First-principles data

| compound | symmetry | system | functional | remark | result | experiment |
|---|---|---|---|---|---|---|
| K2TeCl6 | P21/c | - | r²SCAN | - | volume 29.8 A^3/atom | K2TeCl6 (Fm-3m): volume 28.96 Å³/atom (diffraction) |
| InBSb2 | P3m1 | - | PBE | doubtful: it includes the strain energy of another functional's geometry | enthalpy of formation 0.44 eV/atom | - |
| trigonal WSeTe | P-3m1 | under biaxial strain of -1% in the (0001) plane | HSE06@PBE | - | calculated band gap 1.10 eV | - |
| hexagonal silicon carbide | P63mc | - | PET-OMAD-S (machine-learned potential) | - | volume 10.3 A^3/atom | SiC (R3m): volume 10.36 Å³/atom (diffraction) |
| rutile germanium dioxide | P42/mnm | at p = 10 GPa | PBEsol | without LO-TO splitting | highest-frequency Γ mode without LO–TO splitting 869 1/cm | GeO2 (rutile, P42/mnm) at ambient pressure: highest zone-centre phonon 870 cm⁻¹ (single crystal, B2g, Raman) |
| tetragonal NaSn2 | I4/mmm | - | PBEsol | - | calculated band gap 0.00 eV | - |
| CdZnIn4O8 | F-43m | - | PBE | - | lowest ω_opt(Γ) (< 0 if imaginary) 77.47 1/cm; ne − no 0.000 | - |
| orthorhombic TaWN2 | Amm2 | - | vdW-DF-cx | - | electronic DOS in a window of about ±0.4 eV centered on the Fermi energy 0.374 states/eV per atom | - |
| trigonal GeSi3O8 | P3 | at p = 1.5 GPa | r²SCAN | - | electron effective mass m* 0.60 m0 | - |
| zinc blende indium phosphide | F-43m | - | HSEsol | - | calculated minimum direct energy gap 1.378 eV | band gap 1.35 eV (sphalerite, at Γ) |
| PdPtAsI | P3m1 | - | LAK | - | electronic DOS in a window of about ±0.2 eV centered on the Fermi energy 0.597 states/eV per atom | - |
| orthorhombic PbHf2SiO8 | Imm2 | - | PBEsol | - | directionally averaged hole effective mass (harmonic mean) 1.782 m0 | - |